DFT results

Formula & Symmetry & Case & Method & Result & measured \\
\hline
CrDy₂PrS₆ & Cmc2₁ & - & GGA-PBE & lattice constant a 10.71 Å; lattice constant b 13.35 Å; lattice constant c 6.643 Å & - \\
InV₄Dy₇Ge₁₂ & P4/m & - & GGA-PBE & lattice constant a 10.82 Å; lattice constant c 4.204 Å & - \\
vacancy-ordered double perovskite K2TiCl6 & Fm-3m & - & GGA-PBEsol & lattice constant a 9.715 Å; density 2.454 g/cm³; mean distance to the nearest neighbour 2.578 Å & a = 9.792 Å (diffraction), density 2.4 g/cm³ (298 K) \\
CdAg₂ & I4/mmm & (001) in-plane biaxial strain of -0.75% & GGA-PBEsol & lattice constant a 3.360 Å; lattice constant c 9.339 Å; density 10.34 g/cm³; mean distance to the nearest neighbour 2.831 Å; shortest distance from Cd to its first shell of neighbours 2.850 Å; longest distance from Cd to its first shell of neighbours 3.360 Å & - \\
AlGaInN₃ & Cc & (100) in-plane biaxial strain of +1.2% & GGA-PBEsol & lattice constant a 9.743 Å; lattice constant b 5.726 Å; lattice constant c 5.336 Å; density 5.658 g/cm³; mean distance to the nearest neighbour 1.951 Å; shortest distance from N to its first shell of neighbours 1.896 Å & - \\
Al₄YTb & P6/mmm & (11-20) in-plane biaxial strain of -2.4% & GGA-PBEsol & lattice constant a 4.454 Å; lattice constant c 6.756 Å; density 5.001 g/cm³; mean distance to the nearest neighbour 2.724 Å; shortest distance from Tb to its first shell of neighbours 3.045 Å; longest distance from Tb to its first shell of neighbours 3.378 Å & - \\
tetragonal RuSrO₃ & I4/mcm & - & r²SCAN & lattice constant a 5.523 Å; lattice constant c 7.992 Å; density 6.449 g/cm³; mean distance to the nearest neighbour 2.102 Å; shortest distance from Ru to its first shell of neighbours 1.983 Å; longest distance from Ru to its first shell of neighbours 1.998 Å & RuSrO3 (orthorhombic perovskite, Pnma): density 6518 kg/m³ \\
PbHfSr₂O₆ & Fm-3m & at 3 gigapascals & r²SCAN & lattice constant a 8.279 Å; density 7.688 g/cm³; mean distance to the nearest neighbour 2.217 Å; shortest distance from O to its first shell of neighbours 2.029 Å; longest distance from O to its first shell of neighbours 2.111 Å; change in volume -1.839 % & - \\
Ga₂InAlSb₄ & Pm & (001) in-plane biaxial strain of +1.6% & GGA-PBE & lattice constant a 6.415 Å; lattice constant b 4.541 Å & - \\
MgZnAl4O8 & Cm & - & r²SCAN & lattice constant a 16.93 Å; lattice constant b 3.059 Å; lattice constant c 5.285 Å; density 3.974 g/cm³; mean distance to the nearest neighbour 1.889 Å; β of the conventional cell 96.03 ° & - \\
HfSn3S8 & P2/m & -0.5% biaxial strain in the (001) plane & PBE+D3(BJ) & lattice constant a 6.321 Å; lattice constant b 3.626 Å; lattice constant c 11.65 Å; density 4.920 g/cm³; mean distance to the nearest neighbour 2.560 Å; shortest distance from Sn to its first shell of neighbours 2.559 Å & - \\
Co₂RhRu & C2/m & (100) in-plane biaxial strain of +1% & GGA-PBE & lattice constant a 8.472 Å; lattice constant b 2.650 Å; lattice constant c 4.606 Å; density 10.51 g/cm³; mean distance to the nearest neighbour 2.575 Å; shortest distance from Rh to its first shell of neighbours 2.597 Å & - \\
Hg₂Cd₃Se₅ & I-4m2 & (110) in-plane biaxial strain of -2.4% & GGA-PBEsol & lattice constant a 4.362 Å; lattice constant c 29.64 Å; density 6.685 g/cm³; mean distance to the nearest neighbour 2.633 Å; shortest distance from Se to its first shell of neighbours 2.628 Å; longest distance from Se to its first shell of neighbours 2.649 Å & - \\
Ga₂PSb & P-4m2 & (001) in-plane biaxial strain of +2% & GGA-PBEsol & lattice constant a 4.160 Å; lattice constant c 5.690 Å; density 4.927 g/cm³; mean distance to the nearest neighbour 2.481 Å; shortest distance from Ga to its first shell of neighbours 2.439 Å; longest distance from Ga to its first shell of neighbours 2.607 Å & - \\
Na₂Sb₂TeSe₃ & Pm & (001) in-plane biaxial strain of -2% & GGA-PBEsol & lattice constant a 7.050 Å; lattice constant b 4.076 Å; lattice constant c 7.641 Å; density 5.199 g/cm³; mean distance to the nearest neighbour 2.887 Å; shortest distance from Na to its first shell of neighbours 2.914 Å & - \\
kagome Sn₆Mn₆Lu & - & spin-unpolarized & GGA-PBE & lattice constant a 5.334 Å; lattice constant c 8.875 Å; density 9.241 g/cm³; mean distance to the nearest neighbour 2.719 Å & Sn6Mn6Lu (P6/mmm): a = 5.508, c = 8.989 Å (powder X-ray diffraction) \\
InBSb2 & P-4m2 & - & r²SCAN & lattice constant a 4.096 Å; lattice constant c 6.190 Å; density 5.903 g/cm³; mean distance to the nearest neighbour 2.486 Å; shortest distance from B to its first shell of neighbours 2.394 Å; longest distance from B to its first shell of neighbours 2.394 Å & - \\
AlNb₄Te₈ & F-43m & (111) in-plane biaxial strain of -3% & GGA-PBEsol & lattice constant a 10.96 Å; density 7.176 g/cm³; mean distance to the nearest neighbour 2.653 Å; shortest distance from Te to its first shell of neighbours 2.600 Å; longest distance from Te to its first shell of neighbours 2.947 Å; strain normal to the (111) plane 3.077 % & - \\
zinc-blende InP & F-43m & - & GGA-PBE & lattice constant a 5.959 Å; density 4.577 g/cm³; mean distance to the nearest neighbour 2.580 Å & a = 5.869 Å (zincblende, table headed low temperature), density 4.787 g/cm³ (300 K) \\
δ-MoN & P63mc & - & GGA-PBEsol & lattice constant a 5.680 Å; lattice constant c 5.616 Å; density 9.310 g/cm³; mean distance to the nearest neighbour 2.130 Å & a = 5.725, c = 5.608 Å (hexagonal, superstructure cell with doubled axes); MoN (hexagonal): density 9.18 g/cm³ (theoretical (full) density) \\
BaTaO3 & Pm-3m & +3% biaxial strain in the (111) plane & GGA-PBE & lattice constant a 4.167 Å; density 8.423 g/cm³; mean distance to the nearest neighbour 2.245 Å; shortest distance from Ba to its first shell of neighbours 2.892 Å; longest distance from Ba to its first shell of neighbours 3.001 Å; strain normal to the (111) plane -2.670 % & - \\
CdZnCl4 & - & sheet & GGA-PBE & lattice constant a 3.734 Å; lattice constant b 6.510 Å; mean distance to the nearest neighbour 2.525 Å; height between the outermost atoms 2.848 Å; shortest distance from Cl to its first shell of neighbours 2.484 Å; longest distance from Cl to its first shell of neighbours 2.651 Å & - \\
Mn₂SSe & P4mm & (001) in-plane biaxial strain of +0.5% & rVV10 & lattice constant a 3.993 Å; lattice constant c 5.268 Å; density 4.366 g/cm³; mean distance to the nearest neighbour 2.394 Å; shortest distance from Se to its first shell of neighbours 2.493 Å; longest distance from Se to its first shell of neighbours 2.493 Å & - \\
SnTlF₃ & Pm-3m & at 3 gigapascals & GGA-PBEsol & lattice constant a 4.544 Å; density 6.728 g/cm³; mean distance to the nearest neighbour 2.460 Å; shortest distance from Sn to its first shell of neighbours 2.272 Å; longest distance from Sn to its first shell of neighbours 2.272 Å; change in volume -5.739 % & - \\
tetragonal Pt₂Si & - & at 10 gigapascals & GGA-PBE & lattice constant a 3.919 Å; lattice constant c 5.892 Å; density 15.35 g/cm³; mean distance to the nearest neighbour 2.451 Å; shortest distance from Pt to its first shell of neighbours 2.451 Å; longest distance from Pt to its first shell of neighbours 2.946 Å & Pt2Si (I4/mmm) at ambient pressure: a = 3.933, c = 5.91 Å; Pt2Si (α, ZrH2 type, I4/mmm) at ambient pressure: density 15.196 g/cm³ (at 34 at.% Si, X-ray density) \\
TiPbCSe & R3m & (0001) in-plane biaxial strain of -1.5% & rev-vdW-DF2 & lattice constant a 3.741 Å; lattice constant c 23.85 Å; density 5.963 g/cm³; mean distance to the nearest neighbour 2.156 Å; shortest distance from Ti to its first shell of neighbours 1.851 Å; longest distance from Ti to its first shell of neighbours 1.851 Å & - \\
PtSnSe₄ & P-3m1 & +1% uniaxial deformation along [11-20] & PBE+D3(BJ) & lattice constant a 3.814 Å; lattice constant c 10.67 Å; density 7.728 g/cm³; mean distance to the nearest neighbour 2.629 Å; shortest distance from Se to its first shell of neighbours 2.533 Å; longest distance from Se to its first shell of neighbours 2.733 Å & - \\
face-centered cubic Co & - & in the ferromagnetic phase & r²SCAN & lattice constant a 3.511 Å; density 9.042 g/cm³; mean distance to the nearest neighbour 2.483 Å & Co (fcc, Fm-3m): a = 3.545 Å (bulk); Co (α, fcc, Fm-3m): density 8.7 g/cm³ (high-temperature phase) \\
L12 Ru₃Nb & - & at 7.5 gigapascals & GGA-PBEsol & lattice constant a 3.817 Å; density 11.83 g/cm³; mean distance to the nearest neighbour 2.699 Å; shortest distance from Ru to its first shell of neighbours 2.699 Å; longest distance from Ru to its first shell of neighbours 2.699 Å; change in volume -2.395 % & - \\
Ga₈P₃As₂Sb₃ & Pm & - & GGA-PBE & lattice constant a 7.139 Å; lattice constant b 8.250 Å; lattice constant c 7.145 Å; density 4.876 g/cm³; mean distance to the nearest neighbour 2.468 Å; β of the conventional cell 109.4 ° & - \\
rutile HfO₂ & - & (001) in-plane biaxial strain of +1% & GGA-PBE & lattice constant a 4.908 Å; lattice constant c 3.205 Å; density 9.054 g/cm³; mean distance to the nearest neighbour 2.097 Å; shortest distance from O to its first shell of neighbours 2.097 Å; longest distance from O to its first shell of neighbours 2.118 Å & unstrained HfO2 (phase not stated): density 10.108 g/cm³ (X-ray diffraction) \\
TiZrHf₂O₈ & C2/m & (001) in-plane biaxial strain of -2.25% & GGA-PBE & lattice constant a 9.384 Å; lattice constant b 6.212 Å; lattice constant c 4.956 Å; density 7.173 g/cm³; mean distance to the nearest neighbour 2.014 Å; shortest distance from Hf to its first shell of neighbours 2.050 Å & - \\